hcp Cd (space group P6₃/mmc) by revPBE+D3 => longitudinal speed of sound 3.15 km/s, transverse speed of sound 1.61 km/s, Debye temperature 193 K; vs experimental value: longitudinal speed of sound = 2780 m/s (293 K), transverse speed of sound = 1500 m/s (from measured elastic properties), Debye temperature = 209 K (A3)
SrAuSi3 (space group I4mm) by revPBE+D3 => longitudinal speed of sound 4.88 km/s, transverse speed of sound 2.66 km/s, Debye temperature 332 K; vs experimental value: Debye temperature = 410 K (BaNiSn3 type, polycrystal, calorimetric, specific heat)
rock-salt RbI (space group Fm-3m) by PBE+D3 => longitudinal speed of sound 2.26 km/s, transverse speed of sound 1.21 km/s, Debye temperature 101 K; vs experimental value: longitudinal speed of sound = 2.231 km/s (NaCl structure, polycrystal, derived from elastic constants and density, VRH average), transverse speed of sound = 1.198 km/s (298 K), Debye temperature = 115 K (NaCl type)
filled skutterudite Os₄EuSb₁₂ by GGA-PBEsol => longitudinal speed of sound 4.24 km/s, transverse speed of sound 2.26 km/s, Debye temperature 259 K; vs experimental value: Debye temperature = 304 K (filled skutterudite, single crystal, calorimetric, fitted together with an Einstein mode)